wurtzite cadmium sulfide [P6_3mc], +0.8% biaxial strain in the (0001) plane by DFT (PBE) (remark: without LO-TO splitting) → highest optical phonon frequency at Γ 278 cm⁻¹ [experiment: CdS (F-43m): highest zone-centre phonon = 246 cm⁻¹ (film, 4.1 nm, 100 K, in situ resonant Raman)]